Simulation summary

crystal, symmetry, system, observed, functional, remark, result
Ta3VSe10, Amm2, -, -, DFT-r2SCAN, -, density 5.116 g/cc; average nearest-neighbor distance 2.361 angstrom; unit-cell parameter a 8.680 angstrom; lattice parameter b 8.726 angstrom; cell parameter along the c axis 11.86 angstrom; Se-site bond distance averaged over the first neighbor shell 2.460 angstrom
Ge₄Si₃Sn, Cm, Cm atomic arrangement with 46% mixed pairs, -, DFT-r2SCAN, -, density 4.463 g/cc; average nearest-neighbor distance 2.426 angstrom; unit-cell parameter a 13.23 angstrom; lattice parameter b 8.001 angstrom; cell parameter along the c axis 9.577 angstrom; interaxial angle β in the conventional cell 133.6 degrees
NiAuCu2Sn4, P3m1, -, -, DFT-PBE, -, density 8.985 g/cc; average nearest-neighbor distance 2.628 angstrom; unit-cell parameter a 4.175 angstrom; cell parameter along the c axis 10.50 angstrom; average distance from the Ni site to its 8 nearest neighbors 2.649 angstrom
K2AuPCl6, Fm-3m, -, -, DFT-r2SCAN, -, density 3.355 g/cc; average nearest-neighbor distance 2.667 angstrom; unit-cell parameter a 10.09 angstrom; average distance from the P site to its 6 nearest neighbors 2.414 angstrom
VWN2, P-3m1, -, -, DFT-PBEsol, -, density 11.81 g/cc; average nearest-neighbor distance 2.095 angstrom; unit-cell parameter a 2.787 angstrom; cell parameter along the c axis 5.495 angstrom; average distance from the W site to its 6 nearest neighbors 2.159 angstrom
CrMo₂N₆Zr₃, P3m1, -, -, DFT-PBEsol, not the ground state, density 7.782 g/cc; average nearest-neighbor distance 2.185 angstrom; unit-cell parameter a 2.968 angstrom; cell parameter along the c axis 16.82 angstrom; average distance from the Zr site to its 6 nearest neighbors 2.280 angstrom
BGa₅N₄Sb₂, P3m1, -, -, DFT-r2SCAN, -, density 5.920 g/cc; average nearest-neighbor distance 1.968 angstrom; unit-cell parameter a 3.246 angstrom; cell parameter along the c axis 20.25 angstrom; Sb-site bond distance averaged over the first neighbor shell 2.723 angstrom
Pb2ZnSTe2, P3m1, -, -, DFT-PBE, -, density 5.886 g/cc; average nearest-neighbor distance 2.800 angstrom; unit-cell parameter a 4.156 angstrom; cell parameter along the c axis 14.47 angstrom; average distance from the Pb site to its 4 nearest neighbors 3.191 angstrom
AlGaN₃Sc, I4mm, -, -, DFT-PBEsol, -, density 5.205 g/cc; average nearest-neighbor distance 2.030 angstrom; unit-cell parameter a 3.048 angstrom; cell parameter along the c axis 12.62 angstrom; average distance from the Al site to its 6 nearest neighbors 2.110 angstrom
LuSi2TaO8, I-4m2, -, -, DFT (LDA), -, density 7.044 g/cc; average nearest-neighbor distance 1.707 angstrom; unit-cell parameter a 6.568 angstrom; cell parameter along the c axis 5.903 angstrom; average distance from the Lu site to its 8 nearest neighbors 2.236 angstrom
Li₂MgSn, Fm3̄m, -, a = 6.764 Å, DFT-PBE, -, density 3.495 g/cc; average nearest-neighbor distance 2.893 angstrom; unit-cell parameter a 6.681 angstrom; average distance from the Sn site to its 8 nearest neighbors 2.893 angstrom
antifluorite Na₂S, Fm3̄m, ε_biax = +1% in the (001) plane, unstrained Na2S (Fm-3m): density 1.856 g/cm³ (293 K), DFT-PBE, -, density 1.811 g/cc; average nearest-neighbor distance 2.854 angstrom; d_min(Na–first shell) 2.854 angstrom; distance from sodium to the furthest atom in its first coordination sphere 2.854 angstrom; lattice strain perpendicular to the (001) planes -0.571 %
Cu₂GeO₂, C2/c, -, -, DFT-PBEsol, -, density 6.257 g/cc; average nearest-neighbor distance 1.881 angstrom; unit-cell parameter a 7.586 angstrom; lattice parameter b 7.795 angstrom; cell parameter along the c axis 5.391 angstrom; interaxial angle β in the conventional cell 129.5 degrees
L10 CoPd, -, -, -, DFT-PBE, -, density 10.33 g/cc; average nearest-neighbor distance 2.656 angstrom
TaReSe3Te, P3m1, -, -, rVV10, -, density 8.772 g/cc; average nearest-neighbor distance 2.626 angstrom; unit-cell parameter a 3.521 angstrom; cell parameter along the c axis 12.90 angstrom; average distance from the Re site to its 6 nearest neighbors 2.644 angstrom
Pb₂SSe, R3̄m, -, -, DFT-PBE, -, density 7.675 g/cc; average nearest-neighbor distance 3.033 angstrom; unit-cell parameter a 4.315 angstrom; cell parameter along the c axis 21.15 angstrom; smallest separation between any lead atom and another atom 3.013 angstrom